DFT results

Crystal, Symmetry, Case, Method, Remark, Volume [Å³/atom], experiment
SrMnTiSe4, No. 74, biaxially strained by +1.5% in the (001) plane, DFT (PBEsol), -, 25.4, -
MgZn3O4, No. 38, "ε_[010] = -3.6%, uniaxial", PET-MAD-S 1.6+D3(BJ) (machine-learned potential), -, 11.5, -
Sr2HfSnO6, No. 87, "ε_[110] = +2%, uniaxial", DFT (LDA), -, 13.1, -
SrPbNb2O6, P4/mmm, +1% uniaxial strain along [001], PET-MAD-S 1.6 (machine-learned potential), -, 13.3, -
wurtzite indium nitride, No. 186, -, PBE+D3, -, 16.0, volume = 15.39 Å³/atom (diffraction)
Pt2SSe3, No. 8, biaxially strained by +0.8% in the (100) plane, PBE+D3(BJ), -, 19.2, -
HfZr2TiO8, No. 25, -, SevenNet-l3i5+D3(BJ) (machine-learned potential), -, 11.0, -
ZrTaW4N6, No. 156, biaxially strained by +0.5% in the (0001) plane, DFT (PBEsol), -, 10.4, -
Ti4WC5, No. 166, "ε_[0001] = +2%, uniaxial", DFT (PBEsol), -, 10.1, -
hexagonal lithium antimonide, -, -, DFT (r2SCAN), -, 19.7, volume = 19.88 Å³/atom (diffraction)
HfTiB2, No. 11, biaxially strained by -0.5% in the (001) plane, DFT (PBE), -, 11.9, -
Ca3PBi, No. 221, -, WC, -, 30.7, -
CdHgSe2, P-4m2, -, PBE+D3(BJ), -, 29.2, -
PdNi3Si4, No. 6, "ε_[001] = +2%, uniaxial", GFN1-xTB (tight binding), doubtful: it relaxed to a cell whose proportions differ from the given one's by over 8%, 14.5, -
InAl2PAs2, No. 44, -, GFN1-xTB (tight binding), -, 22.8, -
HfTi2Ta3N6, No. 25, -, DFT (PBE), -, 10.6, -
hcp iridium, -, -, GFN1-xTB (tight binding), -, 15.4, Ir (Fm-3m): volume = 14.15 Å³/atom (diffraction)
NiAs-type titanium monosulfide, -, "ε_[11-20] = +1.5%, uniaxial", LAK, -, 15.4, unstrained TiS (P63/mmc): volume = 15.18 Å³/atom (diffraction)
TaVN2, P-6m2, at 3 GPa, DFT (r2SCAN), -, 9.7, -
ZnIn2, No. 140, "ε_[001] = +1.6%, uniaxial", DFT (PBE), -, 23.1, -
NbW2Mo2, No. 8, -, PET-MAD-S 1.6 (machine-learned potential), -, 16.2, -
bcc nickel, -, -, PET-OMat-S (machine-learned potential), -, 10.8, "Ni (Fm-3m): volume = 10.94 Å³/atom (293 K, diffraction)"
YSc2Al2N5, No. 160, -, CHGNet 0.3.0 (machine-learned potential), -, 11.0, -
β-GaS, P63/mmc, +1.5% biaxial strain in the (0001) plane, PET-OMAD-S+D3(BJ) (machine-learned potential), -, 20.7, unstrained GaS (P63/mmc): volume = 21.57 Å³/atom (diffraction)